TiSnSe₄, ultrathin sheet; LDA; density of electronic states g(E) within roughly 0.4 eV on either side of the Fermi level 0.311 states/eV per atom
Na3LiV4O12 (space group C2); GGA-PBEsol (remark: doubtful: the cell and its end members may not have kept one structure); enthalpy of mixing ΔH_mix from the C2/c end members NaVO₃ and LiVO₃ 3.836 meV per atom
O3-CoNaO₂; GGA-PBEsol; unit cell dimension a 2.890 angstrom; cell length c 15.44 angstrom [experiment: a = 2.886, c = 15.587 Å (O3-type layered, 300 K, hexagonal setting, synchrotron powder XRD)]
Sr2AlGaSi2H2 (space group Pm); r²SCAN; atomic volume 19 Å³ per atom
ilmenite-type TiMgO₃ (0001), t_film = 14.0 Å; SevenNet-l3i5 (machine-learned potential); surface energy γ 1.6 J/m^2
AlGaO₃ (space group #161); RPBE (remark: doubtful: it includes the strain energy of another functional's geometry); E_form -2.2 eV per atom
AlLiF₄, (110) thin film, t ≈ 9 Å, outermost F atoms replaced with H; r²SCAN; ionization potential 8.0 eV
MoN (space group #194), Sb substituting for Mo (SbMo) (site 2 of 2), on 1 of 16 sublattice sites; LDA; unit cell dimension a 2.835 angstrom; cell length c 11.43 angstrom; avg. dopant–NN distance (6 neighbors) 2.360 angstrom; volume change per atom 2.650 %
PbMg2S3O12 (space group P63/m); r²SCAN; density 3.916 g/cm³; mean nearest-neighbor separation 1.590 angstrom; unit cell dimension a 8.368 angstrom; cell length c 7.608 angstrom; avg. distance from Pb to its 6 NNs 2.526 angstrom
Pb₄AuPd (space group #97); GGA-PBE; atomic volume 26 Å³ per atom
ilmenite-type ZnSnO3 (space group R-3), (0001) surface, 9.5 Å film; LDA (remark: doubtful: it includes the strain energy of another functional's geometry); surface energy γ 0.5 J/m^2
β-Co; GGA-PBEsol; density of electronic states g(E) within roughly 0.2 eV on either side of the Fermi level 1.124 states/eV per atom; avg. Fermi velocity v_F 3.850 10⁵ m/s; spin polarization near E_F -73.16 %; maximum site-projected spin moment 1.691 Bohr magnetons [experiment: Co (cubic close-packed (fcc), nanocrystalline, Fm-3m): ordered moment 1.8 μB (film, 21.6 nm, for Co, 300 K, SQUID magnetometry)]
Cd₂SSe (space group #160); LDA; E_form -0.6 eV per atom
orthorhombic NiTiSi (1 0 0), t_film = 12.2 Å; r²SCAN (remark: doubtful: it includes the strain energy of another functional's geometry); surface energy γ 2.8 J/m^2
AlInZnS₄ (space group #160), neutral antisite Al on the Zn sublattice (AlZn), vs. pure elements, 28 atoms/cell; r²SCAN (remark: doubtful: it includes the strain energy of another functional's geometry); formation energy E_f 0.0 eV
Si₃C₂Ge (space group #20); PET-OMat-S (machine-learned potential); E_form 0.2 eV per atom